Simulation summary

At the SG4 level, the (110) surface of monoclinic Zr₆C₃N₂ (C2/m, #12) (14.1 Å film) shows a work function Φ of 2.71 eV.
At the DFT (r2SCAN) level, the (110) surface of Co2Ge3O8 (C2/m) (14.7 Å film) shows an E_vac − E_VBM of 6.14 eV.
At the r²SCAN+SOC level, a Zr_Ti center (next to 5 C and 1 N) in tetragonal TiHfCN (P4mm, #99) (1 in 12) shows a DOS within ~0.4 eV of E_F of 0.277 states/eV per atom.
At the DFT-PBEsol level, trigonal Rb₂LiCoCl₆ (P3̄m1, #164) shows a computed largest gap near E_F of 1.131 eV and a computed energy of the lowest unoccupied state relative to the highest occupied state of 1.131 eV.
According to DFT-PBEsol, the (110) surface of monoclinic MnCo₄Pd (P2/m, #10) (4.4 Å film) has a total magnetic moment per atom of 1.89 Bohr magnetons per atom.
According to hybrid DFT (HSE06), vanadium at the W position in orthorhombic WO₃ (Pbcm, #57) (1 in 8) has a computed largest gap near E_F of 2.173 eV and a computed energy of the lowest unoccupied state relative to the highest occupied state of 0.000 eV. In the lab, undoped WO3 (P21/c) shows a band gap of 2.68 eV (bulk).
At the MACE-MPA-0+D3(BJ) (machine-learned potential) level, BaVF6 (R-3m) (remark: doubtful: the cell is unstable against strain in DFT) shows a second-order elastic constant C44 of 17.05 GPa, a Poisson's ratio (Voigt–Reuss–Hill average) of 0.311, a longitudinal wave velocity of the polycrystalline aggregate of 4.368 km s⁻¹, a speed of sound (shear waves, polycrystal) of 2.287 km s⁻¹ and an elastic-constant Debye temperature T_D of 310.5 K.
At the DFT-PBEsol level, W substituting for Ni in Ba3NiO4 (R-3c) (1 in 4) shows a cell length a of 7.796 Å, a lattice parameter c of 16.56 Å, a ⟨d_NN⟩ (dopant site, 3-fold coordination) of 1.811 Å and a per-atom volume change ΔV/V_0 of 1.861 %.
According to DFT (r2SCAN), a Mo_V center in trigonal NbVP (P31m, #157) (1 in 9) has a substitution energy of 0.57 eV.
At the hybrid DFT (HSE06) level, orthorhombic LiGaSeS (I2₁2₁2₁, #24) shows an E_f of -1.09 eV/atom.
According to r²SCAN+rVV10, a two-dimensional crystal of rhombohedral MgGa₂Te₄ (R3̄m, #166) (1 layer) has a computed band gap of 0.50 eV.
According to HISS, Pb substituting for As in MnPd5As (P4/mmm) (1 in 4) has a DOS within ~0.4 eV of E_F of 0.234 states/eV per atom, a spin polarization near E_F of 10.93 %, a net spin magnetisation per cell of 18.76 Bohr magnetons and a highest spin magnetic moment among all atomic sites of 4.610 Bohr magnetons.
At the hybrid DFT (HSE06) level, a P_O center in tetragonal SrCu₂O₂ (I4₁/amd, #141) (1 in 20) shows a cell length a of 5.520 Å, a lattice parameter c of 9.925 Å, a ⟨d_NN⟩ (dopant site, 2-fold coordination) of 2.158 Å and a per-atom volume change ΔV/V_0 of 2.162 %.
At the DFT (r2SCAN) level, the (110) surface of Rb2MnCu2Te4 (C2/m) (7.6 Å film) shows an average nearest-neighbour interatomic distance of 2.757 Å, a slab thickness between the outermost nuclei of 8.157 Å and a shortest interatomic distance d_min of 2.413 Å.
According to DFT (r2SCAN), the (110) surface of tetragonal Sc₃Rh₂Ag (P4/mmm, #123) (9.0 Å film) has a work function Φ of 3.83 eV.
According to hybrid DFT (HSE06), a V_I⁰ center (site 1 of 3) in orthorhombic Rb₄KI₅ (Immm, #71) (30-atom cell, from the pure elements) (remark: doubtful: it includes the strain energy of another functional's geometry) has an E_form of 3.81 eV.
According to PBEsol+DMFT, a (111) film of VPd3 (about 11 Å thick, with Zn for the outermost Pd) has a computed band gap of 0.00 eV.
At the MACE-MPA-0 (machine-learned potential) level, an Au_Bi⁰ center in monoclinic AuAgBiSe₃ (P2₁/m, #11) (24-atom cell, from the pure elements) shows an E_form of 1.36 eV.
According to HSE06+D3(BJ), an Ir_Te center in hexagonal GaTe (P6₃/mmc, #194) (1 in 16) has a computed largest gap near E_F of 0.835 eV and a computed energy of the lowest unoccupied state relative to the highest occupied state of 0.000 eV. Measurements on GaTe (P63/mmc) find a smallest direct gap of 1.45 eV (film, optical transmission).
According to r²SCAN+SOC, Hf substituting for Cu in LaCuO3 (R-3c) (1 in 8) has a DOS within ~0.4 eV of E_F of 0.251 states/eV per atom.
According to hybrid DFT (HSE06), a Ta_Y center in monoclinic Y₂Al₃Si₂ (C2/m, #12) (1 in 8) has a substitution energy of 2.06 eV.
At the DFT-PBEsol level, a (101) film of Mn3N2 (about 11 Å thick) (remark: not the ground state; doubtful) shows a total magnetic moment per atom of 0.67 Bohr magnetons per atom.
According to DFT (r2SCAN), the (11-20) surface of LiBaP (P-6m2) (13.1 Å film) has an E_vac − E_VBM of 2.77 eV.
According to DFT-PBEsol, tetragonal Mg₂Ni₄C (I4₁/amd, #141) has a DOS within ~0.4 eV of E_F of 0.526 states/eV per atom.
At the hybrid DFT (HSE06) level, a V_Ru⁰ center (9-fold site) in tetragonal Y₃NbRu₄ (P4/mmm, #123) (32-atom cell, from the pure elements) (remark: doubtful: it includes the strain energy of another functional's geometry) shows an E_form of 2.38 eV.
According to DFT (LDA), tetragonal Zr₄N₅ (I4/m, #87) has a DOS within ~0.2 eV of E_F of 0.197 states/eV per atom.
According to DFT-PBEsol, cubic PdAgZnIn (F4̄3m, #216) has a min. optical phonon freq. at Γ (imag. as negative) of 102.8 cm⁻¹.
At the r²SCAN+rVV10 level, a V_Cl⁰ center (site 2 of 2) in monoclinic MoO₂Cl₂ (Cc, #9) (30-atom cell) (remark: doubtful: the result may have an error that comes from the set-up or the analysis) shows a highest spin magnetic moment among all atomic sites of 0.373 Bohr magnetons.
At the hybrid DFT (HSE06) level, a Ti_Y center in hexagonal YCu₂Zn₃ (P6/mmm, #191) (1 in 6) shows a substitution energy of 2.05 eV.
According to DFT-PBEsol, the (100) surface of Zr4NbN4 (I4/m) (14.1 Å film) has a surface energy per unit area of 2.27 J/m^2.
According to PBEsol+DMFT, the (001) surface of Sc4FeTe (C2/c) (5.1 Å film) has a highest long-lived on-site d-electron moment in the paramagnetic (PM) phase of 0.132 Bohr magnetons, an instantaneous d-shell moment (maximum over sites) of 1.712 Bohr magnetons and a ratio of the quasiparticle effective mass to the band mass of 1.036.
At the hybrid DFT (HSE06) level, antiperovskite Co₃CuN shows a highest spin magnetic moment among all atomic sites of 1.875 Bohr magnetons.